Calculated properties

Crystal & Space group & Case & measured & Theory & Result \\
\hline
α-PbO2-type tin dioxide & - & - & SnO2 (P42/mnm): volume = 11.92 Å³/atom (diffraction) & SevenNet-0 (machine-learned potential) & volume 12.4 Å³/atom \\
CaPI & Fmmm & - & - & PET-OMat-S (machine-learned potential) & volume 30.8 Å³/atom \\
w-boron nitride & P6₃mc & biaxially strained by -1.5% in the (0001) plane & BN (hexagonal (layered), P63/mmc): smallest direct gap = 6.42 eV (film, 300 K, photocurrent excitation spectroscopy) & non-SCC DFTB (tight binding) & computed smallest direct gap 8.565 eV \\
alpha-magnesium antimonide & - & - & band gap = 0.82 eV (0 K) & GW (G0W0 from PBE) & computed band gap 0.57 eV \\